GGA-PBEsol gives trigonal Zn3S2Se (space group P3m1) a cell length a of 3.854 Å, a cell length c of 9.450 Å, a mass density of 4.634 g/cm3, an avg. NN distance rNN of 2.337 Å and a minimum interatomic distance of 2.314 Å.
GGA-PBEsol predicts that Zr substituting for Hf in HfMoFe2Sb2 (space group R3m) (1 in 4) has a cell length a of 4.189 Å, a cell length c of 20.37 Å, a ⟨dNN⟩ (dopant site, 10-fold coordination) of 2.828 Å and a lattice volume change on a per-atom basis of 0.239 %.
GGA-PBEsol gives the point defect P_{C} (site 2 of 7) in rhombohedral Nb2Ta4HfC7 (space group R3m) (with 4.76% phosphorus) a cell length a of 3.180 Å, a cell length c of 54.53 Å, a ⟨dNN⟩ (dopant site, 6-fold coordination) of 2.436 Å and a lattice volume change on a per-atom basis of 2.204 %.
GGA-PBE predicts that Sb substituting for S in a sheet of GaS (1 in 18) has a cell length a of 3.692 Å, a vertical height h between the lowest and highest atoms of 5.035 Å, a ⟨dNN⟩ (dopant site, 3-fold coordination) of 2.587 Å and a relative change in area per atom of 2.577 %.
PBE+D3(BJ) predicts that Sb substituting for Se in Se (space group P3121) (11.1% Sb) has a cell length a of 4.029 Å, a cell length c of 5.188 Å, a ⟨dNN⟩ (dopant site, 2-fold coordination) of 2.671 Å and a lattice volume change on a per-atom basis of -0.528 %.
GGA-PBEsol gives the point defect Sb_{Si} (9-fold site) in α-Ta5Si3 (with 8.33% antimony) a cell length a of 6.551 Å, a cell length c of 11.88 Å, a ⟨dNN⟩ (dopant site, 9-fold coordination) of 2.698 Å and a lattice volume change on a per-atom basis of 1.912 %.
GGA-PBEsol gives Ga2AlPAs2 (space group Pm) a cell length a of 6.854 Å, a b lattice parameter of 3.958 Å and a cell length c of 9.688 Å.
GGA-PBEsol predicts that Ni3Ge2 (space group P-6m2) has a cell length a of 3.871 Å, a cell length c of 4.869 Å, a mass density of 8.446 g/cm3, an avg. NN distance rNN of 2.336 Å and a minimum interatomic distance of 2.235 Å.
GGA-PBE predicts that Fe substituting for Mn (site 1 of 2) in SrMn2O4 (space group C2/c) (1 in 8) has a cell length a of 8.377 Å, a b lattice parameter of 9.825 Å, a cell length c of 6.002 Å, a ⟨dNN⟩ (dopant site, 4-fold coordination) of 1.844 Å and a lattice volume change on a per-atom basis of -0.124 %.
r2SCAN meta-GGA predicts that In4Sb3As (space group P-43m) has a cell length a of 6.450 Å.
GGA-PBEsol gives Ba substituting for K in K2MnS2 (space group Ibam) (12.5% Ba) a cell length a of 6.800 Å, a b lattice parameter of 12.56 Å, a cell length c of 6.053 Å, a ⟨dNN⟩ (dopant site, 10-fold coordination) of 3.363 Å and a lattice volume change on a per-atom basis of -1.401 %.
GGA-PBE gives rhombohedral Si4Ge3Sn (space group R3m) a cell length a of 4.042 Å and a cell length c of 39.63 Å.
GGA-PBE gives monoclinic Au7InO4 (space group C2/m) a cell length a of 7.105 Å, a b lattice parameter of 6.607 Å and a cell length c of 9.966 Å.
GGA-PBE gives W substituting for Ti (site 2 of 2) in Hf2Ti3C5 (space group R-3m) (11.1% W) a cell length a of 3.165 Å, a cell length c of 38.56 Å, a ⟨dNN⟩ (dopant site, 6-fold coordination) of 2.188 Å and a lattice volume change on a per-atom basis of -0.145 %.
GGA-PBEsol gives orthorhombic CuCoO4 (space group Cmmm) a cell length a of 6.044 Å, a b lattice parameter of 6.194 Å, a cell length c of 2.904 Å, a mass density of 5.697 g/cm3, an avg. NN distance rNN of 1.831 Å and an average bond length from Cu to its 6 closest atoms of 1.917 Å.
In the lab, Ni2KS2 (I4/mmm) shows a = 3.791, c = 12.829 Å (diffraction). GGA-PBE gives tetragonal Ni2KS2 (space group I4/mmm) a cell length a of 3.826 Å, a cell length c of 12.58 Å, a mass density of 3.980 g/cm3, an avg. NN distance rNN of 2.474 Å and a minimum interatomic distance of 2.261 Å.
GGA-PBEsol gives monoclinic SnSi2Ge3 (space group Cm) a cell length a of 17.66 Å, a b lattice parameter of 4.045 Å, a cell length c of 8.111 Å and a β angle of the conventional unit cell of 103.3 °.
When InP (F-43m) is measured, a = 5.868 Å (zinc blende, synchrotron powder XRD). GGA-PBE gives zinc-blende InP (space group F-43m) a cell length a of 5.959 Å.
GGA-PBE predicts that monoclinic Al4Ga3PAs6 (space group Cm) has a cell length a of 13.38 Å, a b lattice parameter of 4.036 Å, a cell length c of 12.10 Å, a mass density of 4.077 g/cm3, an avg. NN distance rNN of 2.455 Å and a β angle of the conventional unit cell of 95.74 °.
GGA-PBE predicts that triclinic AlInPSb (space group P1) has a cell length a of 4.253 Å, a b lattice parameter of 7.484 Å and a cell length c of 11.33 Å.
As measured, TiSi (Pnma) has a = 6.55, b = 3.64, c = 4.99 Å (published cell of synthetic TiSi, on the paper's own axes). GGA-PBEsol gives FeB-type TiSi a cell length a of 6.454 Å, a b lattice parameter of 3.621 Å and a cell length c of 4.964 Å.
GGA-PBEsol gives trigonal Al3GaN4 (space group P3m1) (ε_biaxial = +3%, strain plane (0001)) a cell length a of 3.224 Å and a cell length c of 9.912 Å.
GGA-PBEsol gives tetragonal GeSi2N4 (space group I-42d) a cell length a of 6.543 Å, a cell length c of 6.635 Å, a mass density of 4.322 g/cm3, an avg. NN distance rNN of 1.759 Å and an average bond length from Si to its 4 closest atoms of 1.746 Å.
rev-vdW-DF2 predicts that monoclinic SnGeSSe (space group Pm) has a cell length a of 4.417 Å, a b lattice parameter of 3.939 Å, a cell length c of 11.11 Å, a mass density of 5.196 g/cm3, an avg. NN distance rNN of 2.553 Å and a β angle of the conventional unit cell of 90.27 °.
GGA-PBEsol gives Pt substituting for Ni (next to 3 Co, 8 Fe and 1 Ni) in Fe2CoNi (space group Pmm2) (1 in 6) a cell length a of 3.476 Å, a b lattice parameter of 5.027 Å, a cell length c of 7.574 Å, a ⟨dNN⟩ (dopant site, 12-fold coordination) of 2.549 Å and a lattice volume change on a per-atom basis of 2.326 %.
GGA-PBE gives the point defect Pb_{Hg} in rhombohedral HgCu3C (space group R-3m) (1 of 7 replaced) a cell length a of 5.689 Å, a cell length c of 6.987 Å, a ⟨dNN⟩ (dopant site, 12-fold coordination) of 2.937 Å and a lattice volume change on a per-atom basis of 1.357 %.
As measured, PtP2 (Pa-3) has a = 5.7 Å and a density of 9.25 g/cm³ (pyrite). GGA-PBEsol gives pyrite-type PtP2 (space group Pa-3) a cell length a of 5.693 Å, a mass density of 9.253 g/cm3, an avg. NN distance rNN of 2.254 Å and a minimum interatomic distance of 2.187 Å.
GGA-PBE predicts that the point defect Na_{Sn} (next to 6 Te) in trigonal Sn3STe2 (space group P-3m1) (1 of 12 replaced) has a cell length a of 4.363 Å, a cell length c of 10.79 Å, a ⟨dNN⟩ (dopant site, 6-fold coordination) of 3.176 Å and a lattice volume change on a per-atom basis of -0.999 %.
r2SCAN meta-GGA predicts that Rb substituting for K (8-fold site) in K3NbO8 (space group I-42m) (1 in 12) has a cell length a of 6.840 Å, a cell length c of 7.792 Å, a ⟨dNN⟩ (dopant site, 8-fold coordination) of 2.807 Å and a lattice volume change on a per-atom basis of 1.332 %.
PBE+D3(BJ) predicts that trigonal NbSSe (space group P-3m1) has a cell length a of 3.365 Å, a cell length c of 12.17 Å, a mass density of 5.675 g/cm3, an avg. NN distance rNN of 2.503 Å and a mean interlayer distance of 6.087 Å.
PBE+D3(BJ) gives the point defect N_{Se} in hexagonal WNbS2Se2 (space group P-6m2) (with 25% nitrogen) a cell length a of 3.234 Å, a cell length c of 11.98 Å, a ⟨dNN⟩ (dopant site, 3-fold coordination) of 2.044 Å and a lattice volume change on a per-atom basis of -5.905 %.
GGA-PBEsol gives the point defect Ga_{Hg} (site 4 of 4) in trigonal Hg4Cd2S3Te3 (space group P3m1) (with 8.33% gallium) a cell length a of 4.379 Å, a cell length c of 21.30 Å, a ⟨dNN⟩ (dopant site, 4-fold coordination) of 2.365 Å and a lattice volume change on a per-atom basis of -0.471 %.